When KMg2Cd2As3 (space group R-3m) is calculated with r2SCAN+rVV10, the formation energy is -0.58 eV/atom.
When RbSbTeO₆ (space group P312) is calculated with r2SCAN, the bulk modulus is 57 GPa.
When MoNd₂Te₄O₁₄ (space group P1̄) is calculated with r2SCAN (remark: 4f levels left out), the energy above hull is 5 meV/atom, the density is 5.49 g/cm³ and the formation energy with spin-orbit coupling is -1.986 eV/atom.
As measured, Mn2CaSb2 (P-3m1) has a bulk modulus of 42 GPa (single crystal, single-crystal XRD in a diamond anvil cell below 5.4 GPa). We ran r2SCAN+rVV10 on Mn₂CaSb₂ (space group P3̄m1) and found that its gap slope with pressure is -45.0 meV/GPa, its theoretical gap slope with log volume is 2.17 eV, its theoretical least direct gap slope with log volume is 1.98 eV, its log moment slope with log volume is 0.23 and its hydrostatic bulk modulus is 48.3 GPa.
We ran r2SCAN + spin-orbit coupling on ThPbLi₂S₄ (space group P2/m) and found that its valence spin splitting is 0.00 meV, its valence spin splitting coefficient α is 0.00 eV Å, its conduction spin splitting is 0.00 meV and its conduction spin splitting coefficient α is 0.00 eV Å.
We ran r2SCAN on NaLi3Pa4O12 (space group Im-3) and found that its formation energy is -3.31 eV/atom.
We ran r2SCAN on Re₂LaSi₂ (space group Imma) and found that its resistivity times mean free path along worst axis is 104 ×10⁻¹⁶ Ω m².
We ran r2SCAN+rVV10 on AgSr₂As (space group Amm2) and found that its field gradient Vzz (Ag) is 14.9 ×10²¹ V/m², its field gradient's asymmetry (Ag) is 0.24, its field gradient Vzz (As) is -8.82 ×10²¹ V/m², its field gradient's asymmetry (As) is 0.07, its quadrupole coupling size (As) is 66.3 MHz and its highest NQR line (As) is 33.2 MHz.
We ran r2SCAN on BaSrAg (space group C2/m) and found that its mean Bader basin volume (Ba) is 40.3 Å³, its mean Bader basin volume (Sr) is 40.7 Å³ and its mean Bader basin volume (Ag) is 48.9 Å³.
We ran r2SCAN on Pt₅HfSb (space group P4/mmm) and found that its resistivity times mean free path along worst axis is 22.1 ×10⁻¹⁶ Ω m².
We ran HSE06 on Mo₂AgAcO₈ (space group P3̄m1) and found that its theoretical least direct gap is 4.84 eV, its theoretical band gap with spin-orbit coupling is 4.75 eV and its theoretical least direct gap with spin-orbit coupling is 4.75 eV.
We ran r2SCAN on RuRhAl2 (space group P4/mmm) and found that its electrons per atom (filled shells, Ru 4d) is 7.7, its band centre from the Fermi level (filled shells, Ru 4d) is -2.13 eV, its electrons per atom (filled shells, Rh 4d) is 8.5, its band centre from the Fermi level (filled shells, Rh 4d) is -2.86 eV, its electrons per atom (filled shells, Al 3p) is 2.0 and its band centre from the Fermi level (filled shells, Al 3p) is -3.94 eV.